Calculated properties

DFT (LDA) predicts that Zr2InTe3 (P-3m1) has a mean atomic volume of 26.9 Å³ per atom.
MACE-MPA-0 (machine-learned potential) gives La2FeSiO6 (P4/mmm) a mean atomic volume of 11.6 Å³ per atom.
RPBE gives calcite CaCO3 (R-3c) (at 2 GPa) a mean atomic volume of 12.8 Å³ per atom. When CaCO3 (R-3c) at ambient pressure is measured, the volume is 12.26 Å³/atom (diffraction).
PET-OMAD-S (machine-learned potential) gives bcc vanadium a mean atomic volume of 12.9 Å³ per atom. Experimentally, it has a volume of 13.72 Å³/atom (diffraction).